compound  symmetry  case  experimental value  functional  remark  result
cubic Zr3Sn  Fm-3m, no. 225  -  Zr3Sn (Pm-3n): volume = 22.31 Å³/atom (diffraction)  SevenNet-0 (machine-learned potential)  -  V/N 22.4 Å³/atom
tetragonal HfZr2GeO8  P-4m2, no. 115  at 16 GPa  -  DFT-PBEsol  -  V/N 10.0 Å³/atom
orthorhombic germanium carbide  Imm2, no. 44  -  -  r2SCAN+D3(BJ)  -  V/N 15.2 Å³/atom
Sr2GaTaO6  Fm-3m  -  -  PET-OMat-S (machine-learned potential)  -  Voigt–Reuss–Hill shear modulus 86.68 GPa; Young's modulus E in the Hill approximation 220.5 GPa; C11 261.4 GPa; C12 110.9 GPa; C44 95.27 GPa; ν_VRH 0.272
rhombohedral In4GaN3As2  R3m, no. 160  at 20 GPa  -  r2SCAN+D4  -  DOS within ~0.2 eV of EF 0.291 states/eV per atom
rhombohedral SnPbSTe  R3m, no. 160  at 6 GPa  -  rev-vdW-DF2  doubtful: the gap is so narrow that the bands may be crossed or inverted  calculated lowest direct band-gap energy E_dir 0.155 eV
trigonal NbSnS3Se  P3m1, no. 156  -  -  PBE+D3(BJ)  -  ρ_calc 5.034 g/cm³; average nearest-neighbor distance ⟨dNN⟩ 2.540 Å; lattice parameter along the a axis 3.529 Å; lattice parameter c 11.83 Å; Nb-site bond length averaged over the 6 nearest neighbours 2.558 Å
orthorhombic PbSiGe2  Ima2, no. 46  C2 order  -  DFT-PBEsol  -  V/N 26.0 Å³/atom
orthorhombic Hf2SiGe  Pmmm, no. 47  -  -  DFT (LDA)  -  DOS within ~0.2 eV of EF 0.419 states/eV per atom
cubic calcium metaniobate  Fm-3m, no. 225  -  -  PBE+U  doubtful  hole effective mass (harmonic mean over directions) 1.518 m_e
MoTe2  -  sheet, +1% biaxial strain in its plane  -  rev-vdW-DF2  -  hole effective mass (harmonic mean over directions) 0.667 m_e; strain energy 2.187 meV per atom; avg. in-plane σ2D (tension > 0) 1.033 N/m
tetragonal LaLuAl2O6  I-42m, no. 121  -  -  DFT-PBE  -  effective mass of electrons 0.75 m_e